Task: estimate the DFT-r2SCAN result for AlInN2 (space group Cm).
Answer: hole conductivity effective mass (directional harmonic mean) 0.459 m_e

Q: What does rev-vdW-DF2 give for AlBN2 (space group Pmma) (at 4.5 GPa)?
A: The distance from N to its farthest first-shell neighbor is 1.529 Å and the ΔV/V is -10.44 %.

Task: estimate the PET-MAD-S 1.6 (machine-learned potential) result for Pb2SnS2Se (space group Imm2) (+1% uniaxial strain along [100]).
Answer: volume 27.1 Å^3/atom

Q: What does DFT (LDA) give for Ru3Ir (space group Imm2) (+1.6% biaxial strain in the (100) plane)?
A: The electronic density of states near the Fermi level (within about 0.2 eV) is 0.824 states/eV per atom and the avg. Fermi velocity v_F is 5.853 10⁵ m/s.

Q: What does DFT-PBE give for Y2BiSbO7 (space group Imma)?
A: The volume is 14.1 Å^3/atom.

Task: estimate the PBE+D3(BJ) result for Ge9Si (space group R3m) (remark: doubtful: the gap is so narrow that the bands may be inverted).
Answer: hole conductivity effective mass (directional harmonic mean) 0.039 m_e

Task: estimate the DFT (LDA) result for moncheite (platinum ditelluride).
Answer: electronic density of states near the Fermi level (within about 0.2 eV) 0.424 states/eV per atom, isotropically averaged Drude plasma energy 4.884 eV, intraband plasma frequency ω_p (E ∥ ab) 5.054 eV, bare c-axis plasma frequency ω_p,c 4.524 eV, ρ_0λ averaged over transport directions 15.79 10⁻¹⁶ Ω m² and basal-plane ρλ 15.32 10⁻¹⁶ Ω m²
In the lab, PtTe2 (P-3m1) shows a plasma energy of 3.43 eV (in the basal plane, at 10 K, from infrared reflectivity, on a single crystal) and a plasma energy of 3.43 eV (in the basal plane, 10 K, Drude-Lorentz fit to infrared conductivity).

Task: estimate the DFT-PBE result for cubic lead titanium oxide (remark: doubtful).
Answer: electron effective mass 0.70 m_e

Q: What does DFT-r2SCAN give for ScIn2AlO6 (space group R3)?
A: The theoretical band gap is 3.02 eV.

Task: estimate the MACE-MPA-0 (machine-learned potential) result for Ti8O13 (space group R-3).
Answer: volume 11.8 Å^3/atom

Task: estimate the HSE03 result for an atomically thin sheet of TiSnS2Se2 (on the lattice of HfSnS2Se2).
Answer: theoretical minimum direct energy gap 1.243 eV

Q: What does AM05 give for Pt2AuAg (space group P2/m)?
A: The electronic density of states near the Fermi level (within about 0.2 eV) is 0.491 states/eV per atom and the avg. Fermi velocity v_F is 6.230 10⁵ m/s.

Q: What does DFT-r2SCAN give for Li4Ti3Mn5O16 (space group Cm)?
A: The net magnetization is 0.68 μB per atom.

Task: estimate the DFT-PBEsol result for GeSi5N8 (space group Pm) (-1.6% biaxial strain in the (001) plane) (remark: doubtful).
Answer: energy relative to the unstrained structure 7.775 meV/atom

Task: estimate the PET-MAD-S 1.6 (machine-learned potential) result for rutile MgF2 (space group P42/mnm) (started as Pnnm).
Answer: volume 10.8 Å^3/atom
In the lab, MgF2 (P42/mnm) shows a volume of 10.87 Å³/atom (diffraction).

Q: What does DFT-PBEsol give for HfGeSi4N8 (space group I-4) (+1.5% uniaxial strain along [001], other dimensions held)?
A: The energy relative to the unstrained structure is 1.412 meV/atom and the uniaxial normal stress (compression negative) is 3.133 GPa.